Calculated properties

crystal & space group & case & functional & result & measured \\
\hline
orthorhombic TcFe2CoO6 & Pna21, orthorhombic & - & r2SCAN+U & volume per atom 10.9 Å³ per atom & - \\
hexagonal CoThP & P63/mmc, hexagonal & spin-paired calculation & r²SCAN & mass density 9.90 g/cm³; E_coh per atom 5.79 eV per atom; density of states at the Fermi level 0.729 per eV per atom & - \\
Li2ZrWN4 & I-4 & - & r²SCAN & total magnetic moment per atom 0.00 Bohr magnetons per atom & - \\
orthorhombic silicon(IV) oxide & Imma, orthorhombic & - & HSE & calculated lowest direct bandgap 7.17 eV; mass density 1.80 g/cm³; formation energy with respect to competing phases 10 meV atom⁻¹ & SiO2 (P42/mnm): optical gap 8.75 eV (single crystal, 290 K, optical absorption threshold); SiO2 (amorphous, fused quartz): density 2200 kg/m³ (298 K) \\
orthorhombic Cu4CoTh & Cmmm, orthorhombic & double counting: fixed, kelvin: 600 & PBEsol+DMFT at 600 K with a fixed double counting, paramagnetic & energy gap from paramagnetic DMFT 0.0 eV; mass enhancement m*/m from DFT+DMFT 1.2; coefficient of the T-linear electronic heat capacity per formula unit in DMFT 11.1 mJ/(mol K²); maximum persistent local magnetic moment along one axis in the paramagnetic state (DMFT) 0.2 μB; max. local √⟨m_z²⟩ (DMFT) 1.47 μB & - \\
NiMnCr2O6 & R3 & - & r²SCAN & largest atom-resolved magnetic moment 2.61 μB; magnetic polarization J 0.86 T; energetic preference for ferromagnetism over the lowest-lying alternative ordering -49 meV per magnetic atom & - \\
ZnVCl4 & Pmc21 & - & r2SCAN linear response & linear-response magnon bandwidth W 108 meV; paramagnetic Curie temperature θ_p from linear-response theory -431 K; magnon velocity v_m calculated by the linear-response method 42.4 km s⁻¹ & - \\
BaBeSi2O6 & P21 & - & r²SCAN & volume per atom 12.2 Å³ per atom & - \\